DFT results

Task: estimate the PET-OMAD-S (machine-learned potential) result for TaVO$_{5}$ (space group P2$_{1}$/m).
Answer: average volume per atom 13 A^3/atom
As measured, TaVO5 (Pnma) has a volume of 16.19 Å³/atom (diffraction).

Q: What does GGA-PBE give for CdZnS$_{2}$ (space group P3m1)?
A: The average volume per atom is 23 A^3/atom.

Task: estimate the GGA-PBEsol result for Ca2TiSnO6 (space group Pmm2).
Answer: average volume per atom 13 A^3/atom

Q: What does GGA-PBE give for Ba$_{2}$LaIrO$_{6}$ (space group R$\bar{3}$) (+1.2% biaxial strain in the (0001) plane)?
A: The average volume per atom is 16 A^3/atom.

Q: What does MACE-MPA-0 (machine-learned potential) give for Ta2Si (space group I4/mcm) (-1% biaxial strain in the (100) plane)?
A: The average volume per atom is 16 A^3/atom.

Task: estimate the PBE+D3(BJ) result for InGaS$_{2}$ (space group P6$_{3}$mc).
Answer: average volume per atom 24 A^3/atom

Task: estimate the LDA result for BiTe (space group P$\bar{3}$m1).
Answer: average volume per atom 33 A^3/atom
As measured, it has a volume of 33.94 Å³/atom (diffraction).

Q: What does GGA-PBEsol give for cubic ScB$_{12}$ (-0.75% biaxial strain in the (110) plane)?
A: The average volume per atom is 8 A^3/atom.
Measurements on unstrained ScB12 (Fm-3m) find a volume of 7.80 Å³/atom (diffraction).

Q: What does GGA-PBE give for BaPbHf$_{2}$O$_{6}$ (space group I$\bar{4}$2m)?
A: The average volume per atom is 14 A^3/atom.

Q: What does LDA give for CrS$_{2}$ (space group P$\bar{3}$m1) (remark: doubtful: the cells may be in different spin or electronic states, so their differences needn't come from the stated change)?
A: The average volume per atom is 16 A^3/atom.

Q: What does GGA-PBE give for Heusler MnCo$_{2}$Sb?
A: The average volume per atom is 14 A^3/atom.

Task: estimate the PBE+U result for MnFe$_{3}$P$_{4}$O$_{16}$ (space group Pm).
Answer: average volume per atom 12 A^3/atom

Q: What does GGA-PBEsol give for Al$_{2}$InGaO$_{6}$ (space group R3) (+0.8% uniaxial strain along [11-20])?
A: The average volume per atom is 10 A^3/atom.

Task: estimate the PET-OMAD-S (machine-learned potential) result for Si$_{6}$C$_{5}$Ge (space group Pmm2).
Answer: average volume per atom 12 A^3/atom

Task: estimate the LDA result for SiGe (space group Cm) (-1.5% uniaxial strain along [100]).
Answer: average volume per atom 21 A^3/atom

Q: What does SevenNet-0 (machine-learned potential) give for Li$_{13}$Sn$_{5}$ (space group P$\bar{3}$m1) (at 9 GPa)?
A: The average volume per atom is 15 A^3/atom.
Experiment gives Li13Sn5 (P-3m1) at ambient pressure a volume of 18.20 Å³/atom (diffraction).

Q: What does GGA-PBEsol give for Li$_{2}$AuP (space group P6$_{3}$/mmc) (+2.4% biaxial strain in the (0001) plane)?
A: The average volume per atom is 16 A^3/atom.

Task: estimate the PBEsol+D3(BJ)-ATM result for YAlO$_{3}$ (space group I4/mcm).
Answer: average volume per atom 10 A^3/atom
Experimentally, YAlO3 (P63/mmc) has a volume of 12.34 Å³/atom (diffraction).

Task: estimate the MACE-MPA-0 (machine-learned potential) result for Y$_{2}$TiO$_{5}$ (space group Cmcm).
Answer: average volume per atom 15 A^3/atom

Task: estimate the PET-OMat-S (machine-learned potential) result for Mg$_{2}$In$_{3}$As$_{3}$ (space group P4mm) (remark: doubtful: it relaxed to a cell whose proportions differ from the given one's by over 8%).
Answer: average volume per atom 22 A^3/atom

Q: What does GGA-PBE give for AgTa$_{2}$Sb$_{3}$ (space group P$\bar{4}$m2)?
A: The average volume per atom is 21 A^3/atom.

Task: estimate the r²SCAN+rVV10 result for GaB5N5P (space group P3m1).
Answer: average volume per atom 9 A^3/atom

Q: What does rigid-ion Morse (force field) give for rock-salt NiO (-3% biaxial strain in the (110) plane)?
A: The average volume per atom is 9 A^3/atom.
Measurements on unstrained NiO (Fm-3m) find a volume of 9.11 Å³/atom (diffraction).

Q: What does SevenNet-l3i5 (machine-learned potential) give for RuCoSi$_{4}$ (space group R$\bar{3}$m) (at 16 GPa) (remark: doubtful: it relaxed to a cell whose proportions differ from the given one's by over 8%)?
A: The average volume per atom is 13 A^3/atom.